With r2SCAN+U, we obtain for Mg6NiO8 (space group Fm-3m) an atomic volume of 9.6 Å3/atom.
With r2SCAN, we obtain for MoAs4 (space group C2/c) an atomic volume of 19.8 Å3/atom.
Calculations on AlTaO4 (aluminum tantalate) (space group P2/c) with r2SCAN yield an atomic volume of 10.0 Å3/atom. When AlTaO4 (C2/m) is measured, the volume is 11.73 Å³/atom (diffraction).
With r2SCAN, we obtain for AlZnPS (space group Pca21) an atomic volume of 20.0 Å3/atom.
Calculations on CaYO(BO3) (space group Pnma) with r2SCAN yield an atomic volume of 12.8 Å3/atom.
With r2SCAN, we obtain for CuBC4N4 (copper(I) tetracyanoborate) (space group F-43m) an atomic volume of 31.4 Å3/atom.
With r2SCAN, we obtain for Ti2Ga3Al (space group I-4m2) an atomic volume of 15.4 Å3/atom.
Calculations on SnCs2S3 (space group C2/m) with PBE0 yield an atomic volume of 37.8 Å3/atom.
Calculations on In8MnY7Te16 (space group R-3m) with HSEsol yield an atomic volume of 31.9 Å3/atom.
With r2SCAN, we obtain for Tb2C3N6 (space group R-3c) an atomic volume of 16.5 Å3/atom.
Calculations on body-centered cubic barium (NM calculation) with r2SCAN yield an atomic volume of 65.1 Å3/atom. In the lab, Ba (Im-3m) shows a volume of 62.50 Å³/atom (5 K, diffraction).
Calculations on Sc6TeSe3 (space group P21/m) with r2SCAN yield an atomic volume of 22.4 Å3/atom.
Calculations on CuCs3S2 (space group R-3c) with r2SCAN yield an atomic volume of 39.2 Å3/atom.
With r2SCAN, we obtain for Zn6AgLi (space group Pmm2) an atomic volume of 14.4 Å3/atom.
Calculations on Bi2Pt2O7 (bismuth platinate) (space group Fd-3m) with HSE06 yield an atomic volume of 12.7 Å3/atom. When Bi2Pt2O7 (Fd-3m) is measured, the volume is 12.68 Å³/atom (diffraction).
With r2SCAN+rVV10, we obtain for BiAcLi (space group P-6m2) an atomic volume of 29.7 Å3/atom.